First-principles data

Formula, Symmetry, Method, Remark, Result, measured
Ba5In3Ga2Bi, P-6m2, DFT-r2SCAN, -, density ρ 6.05 g/cm^3; cohesive energy Ec 3.00 eV atom⁻¹; Fermi-level density of states 0.226 per eV per atom, -
Al1 Cs1 O4 Ti1, I-4, r²SCAN+rVV10, -, maximum zone-center phonon frequency without the nonanalytic correction 980 cm-1; wavenumber of the most intense Raman band in the 120–400 cm⁻¹ region 300 cm-1; Raman scattering efficiency of the strongest peak in the 120–400 cm⁻¹ range 34.1 10⁻⁹ per cm and steradian; total Raman scattering efficiency in the 120–400 cm⁻¹ range (excluding LO modes) 70.6 10⁻⁹ per cm and steradian; Raman area ratio A_peak/A_total (strongest peak within 120–400 cm⁻¹ over full spectrum) 25 %, -
Ba1 I6 Sn2, R-3m, r²SCAN+rVV10, or more, effective hole mass mh* along the direction of largest mass 50 m0, -
Hg1 S3 Zn2, Imm2, "r²SCAN+rVV10, averaged at 300 K", -, ⟨mh*⟩ 0.65 m0, -
Mn2 S3 Se1 Sn1, Amm2, r²SCAN+rVV10, -, effective hole mass mh* along the direction of largest mass 1.35 m0; separation ΔE between the top valence band and the next lower band at the hole band edge 0.16 eV; minimum interband spacing to the next-higher band over near-edge electron states 1.88 eV; minimum VB1–VB2 splitting over states near the VBM 0.07 eV, -
stannite Cu2CdSiTe4, I-42m, r²SCAN+rVV10, -, net spin moment 0.00 Bohr magnetons per atom, -
C2 N2 Ni1, Fmm2, DFT-HSE06, -, computed energy band gap 4.46 eV, "C2 N2 Ni1 (I41/amd): band gap = 2.0 eV (powder, diffuse reflectance edge)"
Ba1 Pt1, P63/mmc, DFT-PBEsol, -, net spin moment 0.00 Bohr magnetons per atom, -